First-principles data

[DFT-r2SCAN] Hf6C2B [P-31m], P-31m order with 67% unlike pairs: lattice constant a = 5.731 Å, lattice constant c = 5.329 Å, density = 12.11 g/cm³, mean distance to the nearest neighbour = 2.279 Å
[DFT-PBEsol] Cd3SSe2TeZn [Amm2]: lattice constant a = 4.214 Å, lattice constant b = 8.549 Å, lattice constant c = 12.08 Å, density = 5.497 g/cm³, mean distance to the nearest neighbour = 2.554 Å
[DFT-HSE06] Hg2Mg3SSe4 [R3m], under uniaxial strain of +0.8% in the [0001] direction: lattice constant a = 4.232 Å, lattice constant c = 52.07 Å, density = 5.069 g/cm³, mean distance to the nearest neighbour = 2.569 Å, shortest distance from S to its first shell of neighbours = 2.454 Å, longest distance from S to its first shell of neighbours = 2.584 Å
[DFT-r2SCAN] C4Nb2SiZr [R3m]: lattice constant a = 3.151 Å, lattice constant c = 30.74 Å, density = 6.656 g/cm³, mean distance to the nearest neighbour = 2.183 Å
[DFT-HSE06] Ag2AlGaSe6Zn2 [P1]: lattice constant a = 7.096 Å, lattice constant b = 7.099 Å, lattice constant c = 7.177 Å, density = 5.203 g/cm³, mean distance to the nearest neighbour = 2.441 Å, shortest distance from Ag to its first shell of neighbours = 2.648 Å
[DFT-r2SCAN] AgBaGaMg [R3m], at 6 GPa: lattice constant a = 4.579 Å, lattice constant c = 16.47 Å, density = 5.651 g/cm³, mean distance to the nearest neighbour = 2.815 Å, shortest distance from Ag to its first shell of neighbours = 2.681 Å, longest distance from Ag to its first shell of neighbours = 2.842 Å
[DFT-r2SCAN] In2Al5P3As4 [R3m]: lattice constant a = 4.035 Å, lattice constant c = 69.39 Å, density = 3.856 g/cm³, mean distance to the nearest neighbour = 2.446 Å, shortest distance from Al to its first shell of neighbours = 2.356 Å, longest distance from Al to its first shell of neighbours = 2.467 Å
[HSE06+D3] C5H5I3Zr [P21/m], at 1.5 GPa: lattice constant a = 7.014 Å, lattice constant b = 11.37 Å, lattice constant c = 6.939 Å, density = 3.598 g/cm³, mean distance to the nearest neighbour = 1.528 Å, mean distance from the I site to its first shell of neighbours = 2.990 Å
[r2SCAN+D3(BJ)] Nb2PtS6 [C2/m], biaxial ε∥ = +2.4%, (001) plane: lattice constant a = 12.12 Å, lattice constant b = 3.350 Å, lattice constant c = 9.914 Å, density = 5.286 g/cm³, mean distance to the nearest neighbour = 2.402 Å, shortest distance from Nb to its first shell of neighbours = 2.494 Å
[DFT-PBEsol] CFe6N2 [P-31m], at 15 GPa: lattice constant a = 4.559 Å, lattice constant c = 4.286 Å, density = 8.072 g/cm³, mean distance to the nearest neighbour = 1.862 Å, shortest distance from N to its first shell of neighbours = 1.861 Å, longest distance from N to its first shell of neighbours = 1.861 Å
[DFT-r2SCAN] AgBr6K2Mn [C2/m], ferromagnetic: lattice constant a = 12.78 Å, lattice constant b = 7.439 Å, lattice constant c = 7.591 Å, density = 4.058 g/cm³, mean distance to the nearest neighbour = 2.741 Å, β of the conventional cell = 125.2 °
[DFT-PBEsol] Co3Rh5 [P4/mmm]: lattice constant a = 2.629 Å, lattice constant c = 14.33 Å, density = 11.59 g/cm³, mean distance to the nearest neighbour = 2.544 Å
[DFT-r2SCAN] PtCu15 [P-6m2]: lattice constant a = 5.102 Å, lattice constant c = 8.351 Å, density = 10.13 g/cm³, mean distance to the nearest neighbour = 2.529 Å
[DFT-r2SCAN] Ta2W3Mo2 [R-3m]: lattice constant a = 4.507 Å, lattice constant c = 19.46 Å, density = 16.09 g/cm³, mean distance to the nearest neighbour = 2.744 Å
[DFT-r2SCAN] purple plague (AuAl2), biaxial ε∥ = +1%, (111) plane: lattice constant a = 6.027 Å, density = 7.614 g/cm³, mean distance to the nearest neighbour = 2.599 Å, shortest distance from Au to its first shell of neighbours = 2.599 Å, longest distance from Au to its first shell of neighbours = 2.613 Å, strain normal to the (111) plane = -0.911 % [experimental value: unstrained AuAl2 (C1, Fm-3m): density 7.5 g/cm³; unstrained AuAl2 (fluorite, Fm-3m): a = 6 Å (298 K)]
[DFT-HSE06] Ca2GeS4 [P2_1/m], under uniaxial strain of -2.4% in the [001] direction: lattice constant a = 6.596 Å, lattice constant b = 6.717 Å, lattice constant c = 7.553 Å, density = 2.914 g/cm³, mean distance to the nearest neighbour = 2.373 Å, shortest distance from Ca to its first shell of neighbours = 2.825 Å [experimental value: unstrained Ca2GeS4 (orthorhombic, Pnma): density 2.66 g/cm³ (calculated from X-ray cell)]
[DFT-HSE06] 36H-silicon carbide, biaxial ε∥ = -0.75%, (0001) plane: lattice constant a = 3.051 Å, lattice constant c = 90.61 Å, density = 3.282 g/cm³, mean distance to the nearest neighbour = 1.871 Å, shortest distance from Si to its first shell of neighbours = 1.870 Å, longest distance from Si to its first shell of neighbours = 1.888 Å [experimental value: unstrained SiC (6H, P63mc): density 3.21 g/cm³; unstrained SiC (P3m1): a = 3.078, c = 90.65 Å (diffraction)]
[DFT-r2SCAN] CuMnZr2 [P4/mmm], ordered, space group P4/mmm, 33% unlike pairs: lattice constant a = 3.224 Å, lattice constant c = 6.425 Å, density = 7.484 g/cm³, mean distance to the nearest neighbour = 2.767 Å
[r2SCAN+D3(BJ)] AsS4Ti [P2/m]: lattice constant a = 5.730 Å, lattice constant b = 3.408 Å, lattice constant c = 6.087 Å, density = 3.506 g/cm³, mean distance to the nearest neighbour = 2.426 Å, β of the conventional cell = 90.56 °
[DFT-r2SCAN] Ni4Cu3Zn [I4/mmm]: lattice constant a = 3.976 Å, lattice constant c = 11.22 Å, density = 9.190 g/cm³, mean distance to the nearest neighbour = 2.424 Å, shortest distance from Ni to its first shell of neighbours = 2.419 Å, longest distance from Ni to its first shell of neighbours = 2.439 Å
[HSE06+D3] C2HCl5 [Pnma], at 0.5 GPa: lattice constant a = 10.45 Å, lattice constant b = 10.57 Å, lattice constant c = 6.174 Å, density = 1.972 g/cm³, mean distance to the nearest neighbour = 1.562 Å, shortest distance from C to its first shell of neighbours = 1.089 Å
[DFT-PBEsol] FeGe2Mn [P4/mmm], ordered, space group P4/mmm, 33% unlike pairs: lattice constant a = 4.059 Å, lattice constant c = 2.876 Å, density = 8.973 g/cm³, mean distance to the nearest neighbour = 2.485 Å
[DFT-PBEsol] Fe3C [P6322]: lattice constant a = 4.581 Å, lattice constant c = 4.256 Å, density = 7.708 g/cm³, mean distance to the nearest neighbour = 1.889 Å, shortest distance from Fe to its first shell of neighbours = 1.889 Å, longest distance from Fe to its first shell of neighbours = 1.889 Å [experimental value: a = 4.77, c = 4.35 Å (ε); Fe3C (cementite, Pnma): density 7.662 g/cm³]
[DFT-r2SCAN] Sc5SiSe4S [C2/m], -3% biaxial strain in the (001) plane: lattice constant a = 11.73 Å, lattice constant b = 5.286 Å, lattice constant c = 7.714 Å, density = 4.385 g/cm³, mean distance to the nearest neighbour = 2.608 Å, shortest distance from Si to its first shell of neighbours = 2.625 Å
[DFT-r2SCAN] AlMo12Ti [P2/m], at 6 GPa: lattice constant a = 6.829 Å, lattice constant b = 4.407 Å, lattice constant c = 7.634 Å, density = 9.555 g/cm³, mean distance to the nearest neighbour = 2.654 Å, shortest distance from Mo to its first shell of neighbours = 2.633 Å
[DFT-PBEsol] FeNi5Pd2 [I4/mmm], at 6 GPa: lattice constant a = 3.613 Å, lattice constant c = 13.87 Å, density = 10.31 g/cm³, mean distance to the nearest neighbour = 2.451 Å, shortest distance from Fe to its first shell of neighbours = 2.416 Å, longest distance from Fe to its first shell of neighbours = 2.555 Å
[DFT-r2SCAN] HgPb4Te5 [I4/mmm]: lattice constant a = 4.584 Å, lattice constant c = 32.10 Å, density = 8.212 g/cm³, mean distance to the nearest neighbour = 3.156 Å
[DFT-r2SCAN] Ge2PbSi5 [Pmm2], under uniaxial strain of +2.4% in the [001] direction: lattice constant a = 3.974 Å, lattice constant b = 3.971 Å, lattice constant c = 11.67 Å, density = 4.445 g/cm³, mean distance to the nearest neighbour = 2.435 Å, longest distance from Pb to its first shell of neighbours = 2.622 Å
[DFT-r2SCAN] Ni2PtRu6 [P-3m1]: lattice constant a = 2.667 Å, lattice constant c = 19.32 Å, density = 12.82 g/cm³, mean distance to the nearest neighbour = 2.598 Å, shortest distance from Ru to its first shell of neighbours = 2.581 Å, longest distance from Ru to its first shell of neighbours = 2.801 Å
[DFT-r2SCAN] CuSb3Sn2 [Cc]: lattice constant a = 7.768 Å, lattice constant b = 13.43 Å, lattice constant c = 7.757 Å, density = 5.809 g/cm³, mean distance to the nearest neighbour = 2.638 Å, β of the conventional cell = 109.7 °
[DFT-HSE06] CaZrSeO6 [P312], +0.8% biaxial strain in the (11-20) plane: lattice constant a = 5.224 Å, lattice constant c = 4.999 Å, density = 4.336 g/cm³, mean distance to the nearest neighbour = 1.899 Å, shortest distance from O to its first shell of neighbours = 1.793 Å, longest distance from O to its first shell of neighbours = 1.799 Å
[r2SCAN+D3(BJ)] Re3S6Se4W2 [Cm], at 2 GPa: lattice constant a = 15.43 Å, lattice constant b = 3.152 Å, lattice constant c = 11.22 Å, density = 8.747 g/cm³, mean distance to the nearest neighbour = 2.407 Å, shortest distance from Se to its first shell of neighbours = 2.455 Å